Calculated properties

* LuCo3B2 in P6/mmm: DFT (PBEsol) enthalpy of formation -0.6 eV/atom
* orthorhombic Al<sub>2</sub>W<sub>3</sub>O<sub>12</sub>: optB86b-vdW length of lattice vector a 12.590 Å, cell length b 9.108 Å, length of lattice vector c 9.182 Å
* Eu<sub>3</sub>S<sub>4</sub> (europium sulfide) in I-43d, no. 220: revPBE+D3 length of lattice vector a 8.420 Å [experiment: a = 8.537 Å (Th3P4 type)]
* AlTi4N3 in P63/mmc: PBEsol, harmonic, on the crystal relaxed again in that (remark: without LO-TO splitting) highest-frequency Γ mode without LO–TO splitting 620 1/cm [experiment: highest zone-centre phonon 592 cm⁻¹ (300 K, Raman scattering)]
* zinc-blende GaP: rVV10 enthalpy of formation -0.4 eV/atom [experiment: formation enthalpy -102 kJ/mol (cubic)]
* intermetallic PdSn<sub>2</sub> in I4<sub>1</sub>/acd, no. 142: optB86b-vdW length of lattice vector a 6.543 Å, length of lattice vector c 24.637 Å [experiment: a = 6.49, c = 24.39 Å (low-temperature, tI48)]
* CuNb3O8 in P21/c: RPBE length of lattice vector a 7.771 Å, cell length b 5.094 Å, length of lattice vector c 15.724 Å, angle β between lattice vectors a and c 106.45 deg [experiment: a = 7.536 Å (powder X-ray diffraction, on the paper's own axes)]
* orthorhombic PdSe<sub>2</sub>: r2SCANh theoretical direct band gap 1.57 eV
* CaTiSiO<sub>5</sub> in C2/c, no. 15: r2SCAN0 volume 11 Å³/atom [experiment: volume 11.49 Å³/atom (diffraction)]
* alpha-Cr<sub>2</sub>O<sub>3</sub>: hybrid DFT (HSE06) theoretical direct band gap 4.59 eV [experiment: Cr2O3 (corundum, R-3c): smallest direct gap 3.2 eV (film, 300 K, UV-Vis-IR absorption)]
* double perovskite Ba<sub>2</sub>MgWO<sub>6</sub>: hybrid DFT (HSE06) theoretical energy band gap 4.4 eV
* wurtzite GaN in P6<sub>3</sub>mc, no. 186: PBE0 (remark: without LO-TO splitting) highest-frequency Γ mode without LO–TO splitting 710 1/cm [experiment: highest zone-centre phonon 692 cm⁻¹ (300 K, inelastic x-ray scattering)]
* LuMnO<sub>3</sub> (lutetium manganese oxide) in P6<sub>3</sub>cm, no. 185: LAK (remark: in its own antiferromagnetic order) total magnetic moment per atom 0.0 Bohr magnetons per atom
* delta-MoN in P63mc: r2SCAN+D3 shear modulus (isotropic average) 210 GPa, aggregate Young's modulus 529 GPa, Poisson's ratio of a randomly oriented polycrystal 0.261, C<sub>11</sub> 565 GPa, C<sub>12</sub> 256 GPa, C<sub>13</sub> 231 GPa [experiment: shear modulus 190 GPa (ultrasonic sound velocities)]
* Be<sub>4</sub>B (beryllium boride) in P4/nmm, no. 129: PBEsol, at 300 K with vibrations, on the crystal relaxed again in that volume 8 Å³/atom [experiment: volume 8.00 Å³/atom (diffraction)]
* rhombohedral BiI<sub>3</sub>: r2SCAN-L volume 46 Å³/atom [experiment: volume 42.23 Å³/atom (diffraction)]